[PBE] TiTaAl4 in Imma, No. 74: mean density of states in a window of roughly ±0.4 eV centred on EF = 0.464 states/eV per atom
[PET-OMat-S (machine-learned potential)] FeCo7 in P4/mmm, No. 123: formation energy = 0.01 eV per atom
[HSE06] GeSb2SeTe3, ultrathin sheet, -1% uniaxial strain along a shortest lattice vector: calculated minimum direct energy gap = 0.724 eV
[r2SCAN] InGaAs2 in P3m1, on the lattice of InGaSb2: mean NN distance = 2.699 angstrom, average nearest-neighbor distance at the 4-coordinate As site = 2.751 angstrom
[HSE06] WMoO6, ultrathin sheet, +2% biaxial strain in its plane: calculated Eg = 1.07 eV
[PBE] ZrTi3N4 in Imma, No. 74: formation energy = -1.91 eV per atom
[PW91] cubic perovskite BaNbO3 in Pm-3m, No. 221: mean density of states in a window of roughly ±0.2 eV centred on EF = 0.260 states/eV per atom
[PBE+U] GdCo8P5 in Pmmn, No. 59: cell length a = 3.528 angstrom, lattice parameter b = 10.42 angstrom, unit-cell parameter c = 9.203 angstrom
[PBEsol] tellurium in Pm-3m, No. 221, at 4 GPa: mean density of states in a window of roughly ±0.4 eV centred on EF = 0.511 states/eV per atom
[r2SCAN] BaLaCuBO5 in P4bm, No. 100, +3% shear strain between [001] and [100]: mean NN distance = 1.853 angstrom, distance from oxygen to the closest atom in its first coordination shell = 1.381 angstrom, maximum first-shell O–neighbour separation r_max = 1.984 angstrom
[PBE+U] KCoPbO4 in Pnma, No. 62: cell volume per atom = 17.7 A^3/atom
[WC] FeCo2NiB2 in Fmm2, -2% biaxial strain in the (100) plane: mean density of states in a window of roughly ±0.2 eV centred on EF = 0.946 states/eV per atom, degree of spin polarisation around EF = -49.20 %, largest atomic spin magnetic moment = 1.953 μB
[HSE06@PBE] Ga2TeSe in P3m1, -1.6% biaxial strain in the (0001) plane: calculated minimum direct energy gap = 1.333 eV [observed: GaTe0.5Se0.5 (alloy, monoclinic, C2/m): band gap = 1.8 eV (nanostructure, photoluminescence)]
[MACE-MPA-0 (machine-learned potential)] SiO2 in C2/c: cell volume per atom = 15.8 A^3/atom [observed: volume = 17.22 Å³/atom (diffraction)]
[PBEsol] MnFeCo2Ni4 in Pmm2: cell length a = 3.477 angstrom, lattice parameter b = 3.491 angstrom, unit-cell parameter c = 6.991 angstrom, volumetric mass density = 9.068 g/cm^3, mean NN distance = 2.451 angstrom, distance from cobalt to the closest atom in its first coordination shell = 2.442 angstrom
[PBE] Ta3AlC2 in P63/mmc, No. 194, -1% biaxial strain in the (0001) plane: mean density of states in a window of roughly ±0.4 eV centred on EF = 0.171 states/eV per atom
[PBEsol] Hf2TiO6 in Immm, No. 71, at 2 GPa: cell volume per atom = 10.1 A^3/atom
[PET-MAD-S 1.6 (machine-learned potential)] BaCdBiF in P4/nmm, No. 129 (remark: doubtful: the cell is unstable against strain in DFT): bulk modulus K = 36 GPa
[r2SCAN+rVV10] Ta2WMoSe8 in Imm2, No. 44: volumetric mass density = 8.172 g/cm^3, mean NN distance = 2.563 angstrom, cell length a = 3.384 angstrom, lattice parameter b = 26.08 angstrom, unit-cell parameter c = 5.863 angstrom, average nearest-neighbor distance at the 6-coordinate Ta site = 2.581 angstrom
[rigid-ion Morse (force field)] argutite (germanium dioxide), +1.5% uniaxial strain along [110], other dimensions held: strain energy Es = 3.142 meV/atom, axial stress under uniaxial loading (tensile positive) = 6.966 GPa
[PBEsol] NbVO5 in Cm, -3.6% biaxial strain in the (001) plane (remark: doubtful): reciprocal of the direction-averaged inverse hole effective mass = 1.853 m₀
[PBE0+D3(BJ)] SnCdO2 in P4mm, No. 99, on the lattice of SnMgO2: calculated Eg = 1.72 eV
[GFN1-xTB (tight binding)] SnGe in P63/mmc: total-energy difference E − E_P3m1 = -208.2 meV/atom
[MACE-MPA-0 (machine-learned potential)] AlSb2PTe5 in P-3m1, P-3m1 order with 0% unlike pairs (remark: doubtful: it includes the strain energy of another functional's geometry): relative energy vs. P3m1 ordering = -4.906 meV/atom
[PBE] In2GaAlSb4 in Fmm2, No. 42, +1.5% biaxial strain in the (001) plane: cell length a = 9.239 angstrom, lattice parameter b = 18.47 angstrom, unit-cell parameter c = 12.63 angstrom, volumetric mass density = 5.011 g/cm^3, mean NN distance = 2.754 angstrom, distance from aluminum to the closest atom in its first coordination shell = 2.715 angstrom
[rev-vdW-DF2] yttrium niobate in P21, No. 4, -3% biaxial strain in the (001) plane: reciprocal of the direction-averaged inverse hole effective mass = 1.720 m₀
[RPBE] rubidium cadmium fluoride in Pm-3m, No. 221, -1.5% biaxial strain in the (110) plane: CBM effective mass = 0.45 m₀
[PBE] Cs2HgO2 in I4/mmm: formation energy = -1.04 eV per atom
[PBE] Cu6ZnBi in Pmm2, No. 25, -1% biaxial strain in the (010) plane: calculated Eg = 0.00 eV
[PBE0@PBE] InGa2N3 in Cm, No. 8, -1% biaxial strain in the (100) plane: calculated minimum direct energy gap = 2.264 eV
[PET-OMat-S (machine-learned potential)] Cu3Au-type HfRh3, at 20 GPa: lowest zone-centre optic mode frequency (negative when imaginary) = 153.1 cm^-1
[PBEsol] NaMnAs in P4/nmm, No. 129, +4.5% shear strain between [110] and [001]: largest atomic spin magnetic moment = 3.512 μB [observed: unstrained NaMnAs (P4/nmm): ordered moment = 4.01 μB (for Mn, at 14 K, by neutron diffraction)]